Simulation summary

CoFe₇ in Pmmm, neutral V(Co), calculated in a cell of 32 atoms
functional: r2SCAN
DOS within ~0.4 eV of EF: 0.637 states/eV per atom
spin polarization ratio near the Fermi energy: -56.92 %
total magnetic moment per cell: 80.18 Bohr magnetons
highest spin magnetic moment among all atomic sites: 2.957 Bohr magnetons

Hg₄Cd₂MgTe₇ in P1, Al(Cd) (site 2 of 2), substituted fraction x = 1/4
functional: HSE06
theoretical largest gap near EF: 0.624 eV
theoretical E_gap (HOMO-LUMO): 0.000 eV

VMoS₃Se in Pm, two-dimensional structure, 2 layers thick
functional: HSE06+D3(BJ)
remark: doubtful
E_vac − EF: 5.76 eV

Ag5SF4 in I4/m
functional: HSE06
DOS within ~0.2 eV of EF: 0.362 states/eV per atom

GaPt₂YGe in P4/nmm, (100) slab, film thickness 4.1 Å
functional: HSE06
E_vac − EF: 3.78 eV

AuNb₈ in I4/mmm, (100) slab, film thickness 19.3 Å
functional: r2SCAN+SOC
DOS within ~0.2 eV of EF: 1.013 states/eV per atom

TaTiGe in I4/mmm, (001) slab, film thickness 14.1 Å
functional: HSE06
DOS within ~0.2 eV of EF: 0.372 states/eV per atom

K₄Cu₂SbBi in Amm2, Si(Sb), substituted fraction x = 1/4
functional: DD-RSH-CAM
total magnetic moment per cell: 1 Bohr magnetons
highest spin magnetic moment among all atomic sites: 0.188 Bohr magnetons

Mg₉Si₅ in P6₃/m, Bi(Mg) (11-fold site), substituted fraction x = 1/18
functional: LDA
DOS within ~0.4 eV of EF: 0.193 states/eV per atom

MnCo4Al5 in P4/mmm, (110) surface, 8.0 Å film
functional: PBEsol
γ_surf: 2.37 J m⁻²

TaYN₂O in Pnma, (100) slab, film thickness 8.5 Å
functional: r2SCAN
theoretical band gap Eg: 1.81 eV
lab value: bulk TaYN2O (alloy, Pnma): band gap 2.1 eV (diffuse reflectance)

Au₂PdHf in Pmmn, (001) slab, film thickness 15.0 Å
functional: MS0
DOS within ~0.2 eV of EF: 0.511 states/eV per atom